We ran rVV10 on SiCl<sub>2</sub>F<sub>3</sub>At in Cmce (at a pressure of 0.5 GPa) and found that its volume is 22.4 Å³/atom. In the lab, unstrained Tl3AsSe3 (R3m) shows a = 9.8, c = 7.08 Å and a density of 7.83 g/cm³. When Tl<sub>3</sub>AsSe<sub>3</sub> in R3m (+1.5% [1-100] uniaxial strain) is calculated with DFT-PBEsol, the lattice constant a is 9.899 Å, the lattice constant c is 6.940 Å, the density is 7.877 g/cm³, the mean distance to the nearest neighbour is 2.699 Å, the shortest distance from Se to its first shell of neighbours is 2.414 Å and the longest distance from Se to its first shell of neighbours is 2.417 Å. When Ba<sub>2</sub>TiNbO<sub>6</sub> in P4/mmm is calculated with SevenNet-l3i5 (machine-learned potential), the elastic constant C44 is 82.52 GPa, the Poisson's ratio (Hill average) is 0.274, the longitudinal speed of sound in a polycrystal is 6.574 km/s, the transverse speed of sound in a polycrystal is 3.670 km/s and the elastic Debye temperature is 507.5 K. We ran LAK on MgZrCo2 in Fm-3m and found that its density of states within about 0.2 eV of the Fermi level is 0.218 states/eV per atom and its mean Fermi velocity is 2.852 10⁵ m/s. Measurements on UIr (P21/c) find b = 10.59 Å (on the paper's own axes). We ran DFT-PBEsol on UIr in P21/c (+4.5% uniaxial strain along [010]) and found that its lattice constant a is 5.498 Å, its lattice constant b is 10.71 Å, its lattice constant c is 5.454 Å, its density is 18.00 g/cm³, its mean distance to the nearest neighbour is 2.746 Å and its shortest distance from U to its first shell of neighbours is 2.732 Å. When FeSnPb in Ima2 (ferromagnetic configuration) is calculated with DFT (r2SCAN), the net magnetic moment is 0.90 μB/atom. Experimentally, ZnSiP2 (I-42d) has a smallest direct gap of 3.03 eV (80 K, thermoreflection). When ZnSiP<sub>2</sub> in Aem2 is calculated with DFT (r2SCAN), the calculated smallest direct gap is 0.512 eV. When Ta2Ni2AlIn in P-4m2 is calculated with DFT-PBEsol (remark: doubtful: the gap is so narrow that the bands may be crossed or inverted), the calculated band gap is 0.07 eV. As measured, CeIrAl4Si2 (P4/mmm) has an ordered moment of 1.41 μB (for Ce, at 3.2 K, by neutron diffraction, on a powder). When CeIrAl<sub>4</sub>Si<sub>2</sub> in P4/mmm is calculated with PBEsol+SOC, the largest spin moment on one atom is 0.136 μB and the largest orbital moment on one atom, in size is 0.122 μB. We ran r2SCAN+SOC on Mg<sub>2</sub>AgAu<sub>3</sub>Hg<sub>10</sub> in Cm and found that its density of states within about 0.4 eV of the Fermi level is 0.310 states/eV per atom. We ran DFT-PBEsol on La<sub>2</sub>Si<sub>2</sub>O<sub>7</sub> in P2<sub>1</sub> (remark: without LO-TO splitting) and found that its highest zone-center phonon frequency is 924 cm-1. When TiPtNiZn in I-4m2 is calculated with WC, the calculated band gap is 0.00 eV. We ran DFT-PBEsol on a sheet of WMo2S6 (+1.5% biaxial strain in its plane) and found that its hole mass (harmonic mean over directions) is 3.820 m_e, its energy relative to the unstrained cell is 6.819 meV/atom and its mean in-plane stress, positive in tension is 2.494 N/m. We ran PET-MAD-S 1.6 (machine-learned potential) on Ca<sub>3</sub>Y<sub>3</sub>As<sub>2</sub>PS<sub>3</sub> in Cm and found that its formation energy is -2.08 eV/atom. When Ti<sub>2</sub>MoRh in Fm-3m is calculated with DFT (r2SCAN), the density is 8.121 g/cm³, the mean distance to the nearest neighbour is 2.694 Å, the lattice constant a is 6.223 Å and the mean distance from the Rh site to its 8 nearest neighbours is 2.694 Å. When InSbTe<sub>3</sub> in Cmc2<sub>1</sub> is calculated with SevenNet-l3i5+D3(BJ) (machine-learned potential), the formation energy is -0.19 eV/atom.